Calculated properties

| formula | space group | system | functional | remark | result | observed |
|---|---|---|---|---|---|---|
| GaAlPSb | #160 | (10-10) biaxial strain, ε = -3% | HSE06 | doubtful: the step to a band edge, which was taken from another method's bands, may not hold here | calculated bandgap 0.61 eV | - |
| anatase (titanium(IV) oxide) | - | - | PBEsol | - | modulus of rigidity (Hill average) 57.37 GPa; Hill-averaged Young's modulus 156.4 GPa; elastic constant C$_{11}$ 357.9 GPa; elastic constant C$_{12}$ 153.7 GPa; elastic constant C$_{13}$ 148.7 GPa | TiO2 (rutile, P42/mnm): shear modulus 112.44 GPa (single crystal, 298 K, Hill average from single-crystal constants, ultrasonic pulse), Young's modulus 290 GPa |
| BaNiWSnO$_{6}$ | #216 | - | PBEsol | doubtful | harmonic average of the effective mass of holes over crystal directions 0.735 mₑ | - |
| ordered SnTe$_{0.5}$Se$_{0.5}$ | #26 | - | HSE06 | - | calculated bandgap 0.98 eV | - |
| Y$_{2}$VCrO$_{6}$ | #123 | - | PBE | - | net magnetic moment μ 0.45 μB/atom | - |
| NaAg$_{2}$PS$_{4}$ | #112 | - | PBE | doubtful: it includes the strain energy of another functional's geometry | energy difference ΔE with respect to the I-42m ordered configuration 47.95 meV atom⁻¹ | - |
| ordered Cd$_{0.2}$Zn$_{0.8}$O | #119 | - | LAK | - | CBM effective mass 0.17 mₑ | - |
| NiTi2 | Fm-3m | - | SevenNet-l3i5 (machine-learned potential) | - | volume per atom 16.5 Å³ per atom | NiTi2 (Fd-3m): volume 14.94 Å³/atom (diffraction) |
| GeSi$_{2}$C$_{2}$Sn | #156 | (0001) biaxial strain, ε = +0.75% | PBEsol | - | DOS within ~0.4 eV of E$_{F}$ 0.109 states/eV per atom; E$_{strained}$ − E$_{unstrained}$ 1.417 meV atom⁻¹; mean in-plane stress σ$_{∥}$ (positive = tensile) 2.001 GPa | - |
| ordered Ge$_{0.2}$Si$_{0.8}$C | #119 | uniaxial ε_[110] = +2.4%, ε$_{⊥}$ = 0 | PBEsol | doubtful | CBM effective mass 0.30 mₑ | - |
| ordered In$_{0.5}$Al$_{0.5}$Bi | #115 | (001) biaxial strain, ε = +0.8% | HSE06 | - | calculated bandgap 0.00 eV | - |
| Ag$_{2}$MgZnH$_{6}$ | #225 | - | PBEsol | - | theoretical density 5.273 g/cc; mean nearest-neighbour distance 1.952 Å; lattice parameter a 7.321 Å; average distance from the Ag site to its 12 nearest neighbors 2.589 Å | - |
| Co$_{2}$MoVP$_{4}$ | #187 | -1.5% [0001] uniaxial strain | LDA | - | DOS within ~0.2 eV of E$_{F}$ 0.460 states/eV per atom; E$_{strained}$ − E$_{unstrained}$ 2.916 meV atom⁻¹; uniaxial stress (tension positive) -4.736 GPa | - |
| ordered Zr$_{0.5}$Hf$_{0.5}$C | #123 | - | r2SCAN | - | volume per atom 12.8 Å³ per atom | - |
| Zr$_{7}$Co$_{6}$ | #166 | - | RPBE | - | ΔH$_{f}$ -0.21 eV atom⁻¹ | - |
| Ti2NF2Cl | Pmmm | -3% uniaxial strain along [010], other dimensions held | PBEsol | - | DOS within ~0.2 eV of E$_{F}$ 0.444 states/eV per atom; uniaxial stress (tension positive) -13.40 GPa | - |
| AgInAsCl | #160 | - | MACE-MPA-0 (machine-learned potential) | - | ΔH$_{f}$ -0.38 eV atom⁻¹ | - |
| ScTaInC | #156 | P3m1 chemical order, 33% hetero-pairs | SevenNet-l3i5 (machine-learned potential) | - | ΔH$_{f}$ -0.58 eV atom⁻¹ | - |
| HgZnSe2 | R3m | -2% biaxial strain in the (0001) plane | PBEsol | without LO-TO splitting | top zone-centre optical mode 214 cm⁻¹ | - |
| ordered Sc$_{0.5}$In$_{0.5}$N | #156 | - | PBE | - | lattice parameter a 3.277 Å; c 15.85 Å; theoretical density 6.347 g/cc; mean nearest-neighbour distance 2.291 Å | - |
| TiSi$_{2}$C$_{3}$ | #156 | +3% [0001] uniaxial strain | PBE | - | harmonic average of the effective mass of holes over crystal directions 0.744 mₑ; E$_{strained}$ − E$_{unstrained}$ 11.33 meV atom⁻¹; uniaxial stress (tension positive) 10.69 GPa | - |
| hcp iridium | #194 | (0001) biaxial strain, ε = +1% | MEAM (force field) | - | softest optical mode frequency at q = 0 (negative if unstable) 145.2 cm⁻¹ | - |
| Ruddlesden-Popper distrontium stannate | #139 | (100) biaxial strain, ε = -1.2% | SevenNet-0 (machine-learned potential) | - | volume per atom 15.1 Å³ per atom | - |
| MgV4O8 | F-43m | - | revPBE | - | net magnetic moment μ 0.44 μB/atom | - |
| HfTi$_{3}$VN$_{5}$ | #8 | (100) biaxial strain, ε = +1% | PBE | - | DOS within ~0.2 eV of E$_{F}$ 0.415 states/eV per atom; E$_{strained}$ − E$_{unstrained}$ 3.014 meV atom⁻¹; mean in-plane stress σ$_{∥}$ (positive = tensile) 5.045 GPa | - |
| tin ditelluride (SnTe$_{2}$) | #205 | - | r2SCAN | - | volume per atom 36.6 Å³ per atom | - |
| ZrTaSiGe | #47 | at 12 GPa | PBE | - | largest Si–ligand distance in the first coordination shell 2.653 Å; dilatation ΔV/V -7.363 % | - |
| Pb4SiGe5 | Imm2 | - | r2SCAN | - | ΔH$_{f}$ 0.24 eV atom⁻¹ | - |
| Fe$_{2}$Co$_{2}$N | #123 | (001) biaxial strain, ε = -2.4% | PET-OMat-S (machine-learned potential) | - | E$_{strained}$ − E$_{unstrained}$ 13.48 meV atom⁻¹; mean in-plane stress σ$_{∥}$ (positive = tensile) -8.557 GPa | - |
| Zr$_{2}$SnPtS$_{8}$ | #15 | - | PET-OMat-S (machine-learned potential) | - | volume per atom 23.1 Å³ per atom | - |
| ordered Sb$_{1.5}$As$_{3.5}$Ga$_{2}$ | #160 | - | PET-MAD-S 1.6 (machine-learned potential) | doubtful: the cells may differ in a second way, such as a distortion that only some of them made, so their differences needn't come from the stated change | elastic constant C$_{44}$ 34.49 GPa | - |
| PtAsF | - | sheet, in-plane uniaxial ε = +1.5%, ⊥ shortest lattice translation | LDA | without LO-TO splitting | top zone-centre optical mode 347 cm⁻¹ | - |